When Al4Ga2InSc3Sb10 (C2, no. 5) is calculated with DD-RSH-CAM, the calculated band gap is 1.11 eV.
When NbTaAs2 (Imm2, no. 44) (+1.2% biaxial strain in the (001) plane) is calculated with DFT-r2SCAN, the longest distance from As to its first shell of neighbours is 2.645 Å and the strain normal to the (001) plane is -1.147 %.
We ran HSE12s on Pu2O2S (P-3m1, no. 164) (+0.8% uniaxial strain along [0001]) and found that its largest spin moment on one atom is 4.436 μB, its energy relative to the unstrained cell is 0.524 meV/atom and its uniaxial stress, positive in tension is 1.115 GPa.
When AuTa4C2As (P-6m2, no. 187) (-1.6% biaxial strain in the (0001) plane) is calculated with TM, the density of states within about 0.2 eV of the Fermi level is 0.408 states/eV per atom, the energy relative to the unstrained cell is 5.483 meV/atom and the mean in-plane stress, positive in tension is -4.046 GPa.
When CoTaSe5 (Cmcm, no. 63) is calculated with rVV10, the lowest optical phonon at the zone centre (negative if imaginary) is 37.97 cm⁻¹.
When C4H6N2Se3 (P21/c, no. 14) (on the lattice of C4H6N2S3) is calculated with DFT (LDA), the calculated smallest direct gap is 2.265 eV.
When MgSrSi (Pnma, no. 62) is calculated with MACE-MPA-0 (machine-learned potential), the energy of formation is -0.41 eV per atom.
When Mg3TeSe2 (Immm, no. 71) is calculated with PET-OMat-S (machine-learned potential), the volume is 22.8 Å³ per atom.
We ran DFT-r2SCAN on Ni3Sb4 (C2/m, no. 12) (at 5 GPa) and found that its volume is 17.8 Å³ per atom.
We ran DFT-PBEsol on W3Ti2O12 (Pbcn, no. 60) and found that its bulk modulus is 64 GPa.
When C1b MnNiSb is calculated with WC, the density of states within about 0.2 eV of the Fermi level is 0.246 states/eV per atom, the mean Fermi velocity is 8.109 10⁵ m/s, the spin polarisation near the Fermi level is 94.54 % and the largest spin moment on one atom is 3.574 μB. Experimentally, it has an ordered moment of 3.85 μB (for Mn, XMCD sum rules).
We ran HSE06+D3 on AsCl3 (R-3, no. 148) (at 2 GPa) and found that its volume is 26.6 Å³ per atom.
We ran PBEsol+SOC on CuNpPO (P4/nmm, no. 129) (+0.8% uniaxial strain along [001]) and found that its density of states within about 0.2 eV of the Fermi level is 1.273 states/eV per atom, its largest spin moment on one atom is 2.793 μB and its largest orbital moment on one atom, in size is 2.333 μB.
We ran DFT-r2SCAN on Ga4AuAg2Sr (I4/mmm, no. 139) (+1.2% uniaxial strain along [001]) and found that its volume is 20.9 Å³ per atom.
When TiPd5Si (P4/mmm) is calculated with DFT-PBEsol (remark: without LO-TO splitting), the top optical phonon is 369 cm⁻¹.
When Ga3MoZr4 (I4/mcm, no. 140) is calculated with DFT-HSE06, the density of states within about 0.4 eV of the Fermi level is 0.725 states/eV per atom.
When 8H-ZnS (P63mc, no. 186) (+1.2% biaxial strain in the (11-20) plane) is calculated with Stillinger-Weber (force field), the energy relative to the unstrained cell is 1.684 meV/atom and the mean in-plane stress, positive in tension is 1.133 GPa.
We ran DFT-PBEsol on SnPtU (P-62m, no. 189) and found that its volume is 21.3 Å³ per atom. As measured, SnPtU (F-43m) has a volume of 24.14 Å³/atom (diffraction).
When Ir3CrLa2P4 (P-4m2, no. 115) is calculated with DFT-PBEsol, the volume is 16.7 Å³ per atom.
When LaNaK2F6 (P4/mbm, no. 127) is calculated with DFT-HSE06, the volume is 18.8 Å³ per atom.
When TiAl2BaO6 (I-42m, no. 121) is calculated with LAK, the calculated smallest direct gap is 2.148 eV.
We ran DFT-r2SCAN on VIr4Pd3 (I4/mmm) (on the lattice of VIr4Ni3) and found that its density of states within about 0.2 eV of the Fermi level is 0.740 states/eV per atom, its shear modulus (Hill average) is 204.7 GPa, its Young's modulus (Hill average) is 538.6 GPa, its elastic constant C11 is 686.8 GPa, its elastic constant C12 is 332.0 GPa and its elastic constant C13 is 419.6 GPa.
We ran vdW-DF3-opt1 on BaPbTa2Se6 (P4/mmm) (remark: doubtful) and found that its density of states within about 0.2 eV of the Fermi level is 0.391 states/eV per atom.
We ran DFT (LDA) on Pt3Co (I4/mmm, no. 139) and found that its lowest optical phonon at the zone centre (negative if imaginary) is 110.3 cm⁻¹.
When TiZnN2 (I-42d, no. 122) is calculated with DFT-PBEsol, the calculated band gap is 1.63 eV.
We ran PET-OMAD-S (machine-learned potential) on AlCuW (Imma, no. 74) and found that its lowest optical phonon at the zone centre (negative if imaginary) is 86.88 cm⁻¹.
We ran DFT-r2SCAN on Cd5SSeTe3 (Cm, no. 8) (+4.5% biaxial strain in the (001) plane) and found that its volume is 32.4 Å³ per atom.
When B1 YN is calculated with DFT-PBEsol, the volume is 14.3 Å³ per atom. When it is measured, the volume is 14.50 Å³/atom (diffraction).
We ran BEEF-vdW on Ni3GeS2 (P63/mmc) and found that its volume is 16.4 Å³ per atom.
When Sn2Au2Np (I4/mmm, no. 139) is calculated with DFT (LDA) (remark: not the ground state), the energy of formation is 0.11 eV per atom.
We ran rVV10 on C6H8B2Te4 (P-1) (remark: without LO-TO splitting) and found that its top optical phonon is 3087 cm⁻¹.
We ran evGW0@r²SCAN on BaSrTi2Sn4O12 (I4mm) and found that its calculated smallest direct gap is 3.772 eV.